trigonal ZrTi2Pt3Si3 (P3m1), Al replacing Si (Al_Si) (site 1 of 3), on 1 of 12 sublattice sites by DFT (r2SCAN) -> substitution energy 0.63 eV
monoclinic Cd3SSeTe (010) surface (Cc), 11.3 Å thin film by hybrid DFT (HSE06) -> electron affinity (EA) 4.06 eV
Y2ZrP3 (I4/mmm), (100) surface, 7.7 Å film by hybrid DFT (HSE06) -> calculated band gap 0.00 eV
rhombohedral SrTiO3 (11-20) surface (R-3), 5.4 Å thin film by rev-vdW-DF2 -> ionization potential 5.85 eV [experiment: SrTiO3 (cubic perovskite, Pm-3m): ionisation energy 7.5 eV ((001) face, photoelectron spectroscopy)]
monoclinic V4Cr3 (010) surface (Cm), 5.8 Å thin film by DFT-PBEsol -> calculated band gap 0.00 eV
Mg2CdZnO4 (P3m1), (11-20) surface, 5.0 Å film by DFT (LDA) -> ionization potential 5.74 eV
chalcopyrite CdGeP2 (I-42d), Sn substituting for P, 1 in 16 by DFT (r2SCAN) -> unit-cell parameter a 5.778 Å, unit-cell edge length c 11.01 Å, avg. dopant–NN distance (4 neighbors) 2.672 Å, volume change per atom 2.258 %
monoclinic Si5C7 (Pm), Al replacing Si (Al_Si) (site 5 of 5), on 1 of 20 sublattice sites by hybrid DFT (HSE06) (remark: doubtful: it includes the strain energy of another functional's geometry) -> substitution energy 1.58 eV
TiMoC (I41md) by PET-OMat-S (machine-learned potential) -> lowest zone-centre optic mode frequency (negative when imaginary) 147.5 cm^-1
Cs2SiH6 (Fm-3m), (110) surface, 11.8 Å film by HISS+SOC -> ionization potential 5.28 eV
rhombohedral TlYbS2 (R-3m) by hybrid DFT (HSE06) -> density of states within about 0.4 eV of the Fermi energy 0.440 states/eV per atom
tetragonal CaMnNiP2 (I-4m2) by MACE-MPA-0 (machine-learned potential) -> lowest zone-centre optic mode frequency (negative when imaginary) 148.8 cm^-1
orthorhombic Y5PtSe4 (Fmmm), Te replacing Se (Te_Se) (site 1 of 2), on 1 of 12 sublattice sites by BEEF-vdW -> density of states within about 0.4 eV of the Fermi energy 0.572 states/eV per atom
Li2H6PtO6 (P-3), sheet, 1 layer by HSE06+D3 -> calculated band gap 4.98 eV
hexagonal CrRu3 (P6_3/mmc) by hybrid DFT (HSE06) -> density of states within about 0.4 eV of the Fermi energy 0.766 states/eV per atom
rhombohedral KScS2 (11-20) surface (R-3m), 5.7 Å thin film by DFT-PBEsol -> electron affinity (EA) 2.92 eV